1. rock-salt mercury selenide: LDA mean density of states in a window of roughly ±0.2 eV centred on E$_{F}$ 0.497 states/eV per atom, avg. Fermi velocity v$_{F}$ 7.499 10⁵ m/s, E − E(P63/mmc) -50.32 meV/atom
2. ScTi$_{2}$AlO$_{6}$ (R3): MS0 net spin moment 0.20 μB/atom
3. SrCdS2O8 (R-3), on the lattice of SrMgS2O8: PBEsol (remark: doubtful) directionally averaged hole effective mass (harmonic mean) 2.808 mₑ
4. Hg2Zn5S4Se3 (R3m): PBEsol atomic volume 22.3 Å³ per atom
5. ZnHg$_{4}$SeTe$_{4}$ (Imm2): r²SCAN unit cell dimension a 4.526 Å, b 4.528 Å, c 32.10 Å, ρ 7.357 g/cm3, mean nearest-neighbor separation 2.748 Å
6. Au$_{2}$CuPbS$_{4}$ (I$\bar{4}$2m): r²SCAN (remark: doubtful: it includes the strain energy of another functional's geometry) E$_{f}$ -0.10 eV atom⁻¹
7. CoPd$_{3}$ (R$\bar{3}$m), at 5 GPa: PBEsol net spin moment 0.72 μB/atom [lab value: CoPd3 (alloy, Fm-3m) at ambient pressure: saturation moment per atom 0.85 μB (magnetic induction)]
8. HgZn$_{6}$Te$_{7}$ (R3m): HSE06 computed E$_{g}$^dir 1.369 eV